With PBEsol, we obtain for KCs3I4 in Cmmm an elastic-constant Debye temperature TD of 100.2 K.
Calculations on rhombohedral SbScO₃ in R3m, rhombohedral with MS2 (remark: doubtful: it includes the strain energy of another functional's geometry) yield an E_form of -2.54 eV per atom.
With LDA (VWN), we obtain for tetragonal CsK₃S₂ in P4̄m2, tetragonal a hole effective mass mh* harmonically averaged over directions of 1.976 mₑ.
With optPBE-vdW, we obtain for AlB2-type niobium diboride in P6/mmm, hexagonal a V/N of 9.4 Å³ per atom.
With HSE06+D3, we obtain for epsilon-indium(II) selenide (+1.2% strain applied along the [112̄0] axis) a c-axis length of 17.06 Å, a mass per unit volume of 5.323 g/cc, a mean nearest-neighbour (NN) spacing of 2.639 Å, a minimum first-shell distance around In of 2.639 Å, a largest In–ligand distance in the first coordination shell of 2.790 Å and an average lateral strain of -0.350 %. Experiment gives unstrained InSe (P-6m2) a = 4.005, c = 16.64 Å (X-ray diffraction). Experiment gives unstrained InSe (rhombohedral, R3m) a density of 5.59 g/cm³.
Calculations on cubic Mg₃CdS₄ in P4̄3m, cubic with PBEsol yield a V/N of 23.1 Å³ per atom.
With PBEsol, we obtain for orthorhombic Cu₂GaAlSe₄ in Ama2, orthorhombic an energy difference ΔE with respect to the I4̄2m ordered configuration of 30.11 meV/atom.
With r²SCAN, we obtain for tetragonal CaAuAg₃ in I4mm, tetragonal (with the lattice vectors of CaAuCd₃) a mean nearest-neighbour (NN) spacing of 2.892 Å and a mean distance between the Ag site and its first-shell neighbors of 2.919 Å.
With PBEsol, we obtain for trigonal Al₃PAsSb in P3m1, trigonal a hole effective mass mh* harmonically averaged over directions of 0.245 mₑ, a Hill shear modulus of 36.39 GPa, an E_Hill of 92.60 GPa, a c11 of 122.3 GPa and a c12 of 42.43 GPa.
With HSE06+BSE, we obtain for rhombohedral Mg₂BO₃F in R3̄c, rhombohedral a lowest direct exciton binding energy of 1.708 eV, an optical gap (lowest bright exciton) of 4.862 eV and a n(589 nm) with excitonic effects of 1.443.
With GFN1-xTB (tight binding), we obtain for tetragonal Al₂GaP₂As in I4mm, tetragonal (+1.5% (110) biaxial strain) a V/N of 17.8 Å³ per atom.
With r²SCAN, we obtain for triclinic CaAg₂PbSSe₃ in P1, triclinic an electronic DOS in a window of about ±0.2 eV centered on the Fermi energy of 0.451 states/eV per atom.
With HSE06+D3, we obtain for trigonal Zn₃SiO₂F₆ in P3̄m1, trigonal a theoretical direct gap Eg,dir of 5.278 eV.
With r2SCAN+D3(BJ), we obtain for trigonal Hf₃PtS₇Se in P3m1, trigonal an electron effective mass m* of 0.60 mₑ.
Calculations on C10F8 in P21/c (+2.4% uniaxial strain along [010]) with PBEsol+D3(BJ) yield a theoretical direct gap Eg,dir of 2.953 eV.
Calculations on triclinic PdS₂Br₆ in P1̄, triclinic (under an applied pressure of 2 GPa) with rev-vdW-DF2 (remark: doubtful) yield a hole effective mass mh* harmonically averaged over directions of 1.022 mₑ.
Calculations on CsKSeF6 in P312 with PBEsol yield a median optical transition energy of 8.209 eV.
Calculations on orthorhombic Fe₂PdNi₅ in Pbam, orthorhombic (+1% biaxial (001) strain at constant perpendicular cell length) with PBEsol yield an electronic DOS in a window of about ±0.4 eV centered on the Fermi energy of 0.892 states/eV per atom, a spin polarization near the Fermi level of -63.48 %, a largest atomic spin magnetic moment of 2.942 μ_B, an elastic strain energy of 2.966 meV/atom and a mean biaxial stress (tension positive) of 4.453 GPa.
Calculations on Sr2SnH8 in C2/m (-1% biaxial strain in the (001) plane) with PBEsol yield a V/N of 14.0 Å³ per atom.
Calculations on Ni2Pd8Ga in C2/m (spins ferromagnetic) with PBEsol yield a theoretical VBM–CBM gap of 0.00 eV.
With r²SCAN, we obtain for monoclinic Co₂CuPtPd₂Si₆ in Pm, monoclinic a mass per unit volume of 7.308 g/cc, a mean nearest-neighbour (NN) spacing of 2.291 Å, an a-axis length of 6.032 Å, a unit cell dimension b of 3.586 Å, a c-axis length of 8.186 Å and a lattice parameter β (conventional cell) of 103.5 °.
With optB86b-vdW, we obtain for cubic Sb₄SiSe₈ in F4̄3m, cubic a theoretical VBM–CBM gap of 0.53 eV.
Calculations on Ca2ScNbO6 in Fm-3m with SevenNet-l3i5 (machine-learned potential) yield a V/N of 13.3 Å³ per atom.
Calculations on trigonal carborundum in P3m1, trigonal (+0.75% shear deformation between [112̄0] and [0001]) with PBEsol (remark: doubtful) yield an electron effective mass m* of 0.35 mₑ. In the lab, unstrained SiC (α, P63mc) shows an electron mass of 0.6 m_e (averaged effective mass).
With r²SCAN, we obtain for MnGaGe in P4/nmm (spins alternating (100) planes) a mass per unit volume of 6.743 g/cc and a mean nearest-neighbour (NN) spacing of 2.537 Å.
Calculations on SiF4 in C2/c with r2SCAN+D3(BJ) (remark: doubtful: two programs disagree under rVV10) yield a hole effective mass mh* harmonically averaged over directions of 6.820 mₑ.
With PBEsol, we obtain for orthorhombic Mn₂STe in Pmc2₁, orthorhombic (with the lattice vectors of Mg₂STe) a mean nearest-neighbour (NN) spacing of 2.534 Å and a ⟨d⟩ from the Mn site to its 4 NNs of 2.619 Å.
Calculations on tetragonal TaMoCo₅Cu in P4/mmm, tetragonal with PBEsol yield a V/N of 11.5 Å³ per atom.
With PET-MAD-S 1.6 (machine-learned potential), we obtain for Zn2Cd2S2TeSe in P4/mmm a c44 of 33.74 GPa, a Poisson's ratio from the Hill-averaged bulk and shear moduli of 0.303, a longitudinal wave speed cL in a polycrystal of 4.376 km s⁻¹, an isotropic aggregate VS of 2.327 km s⁻¹ and an elastic-constant Debye temperature TD of 279.5 K.
Calculations on monoclinic InBiS₂ in C2/m, monoclinic with r²SCAN yield an E_form of -0.54 eV per atom.
Calculations on Rh8Ge in I4/mmm with HSE06 yield an E_form of -0.11 eV per atom.
With LDA, we obtain for monoclinic molybdenum(IV) bromide in C2/m, monoclinic (+1.6% strain applied along the [001] axis) a magnetization M of 0.04 μ_B/atom.